DFT results

Calculations on Ca2HfZrO6 (space group No. 123) with GGA-PBEsol yield a mean atomic volume of 14 A^3/atom.

With GGA-PBE, we obtain for ZrSiC2 (space group P3m1) (P3m1 order with 12% unlike pairs) a heat of formation of -0.1 eV per atom.

With GGA-PBEsol, we obtain for K2SeOF4 (space group No. 63) a mean atomic volume of 16 A^3/atom.

With GGA-PBEsol, we obtain for Ruddlesden-Popper Ba2SnO4 (space group I4/mmm) (-1.5% biaxial strain in the (110) plane) a ΔE vs. the undeformed cell of 5.541 meV atom⁻¹ and a half-trace of the in-plane stress tensor (compression negative) of -3.514 GPa.

With SevenNet-l3i5 (machine-learned potential), we obtain for MnFeNi6 (space group No. 123) a B0 of 177 GPa.

Calculations on GeSi11 (space group No. 21) with GFN1-xTB (tight binding) yield a density of electronic states g(E) within roughly 0.4 eV on either side of the Fermi level of 0.517 states/eV per atom.

Calculations on alpha-PbF2 (space group Pnma) (-0.5% biaxial strain in the (010) plane) with GGA-PBEsol (remark: without LO-TO splitting) yield a highest Γ-point phonon frequency of 350 cm⁻¹. Measurements on unstrained PbF2 (Fm-3m) find a highest zone-centre phonon of 257 cm⁻¹ (300 K, Raman scattering).

With GGA-PBE, we obtain for HfZrNb2O8 (space group No. 25) (at 7.5 GPa) (remark: doubtful) a density of electronic states g(E) within roughly 0.4 eV on either side of the Fermi level of 0.522 states/eV per atom.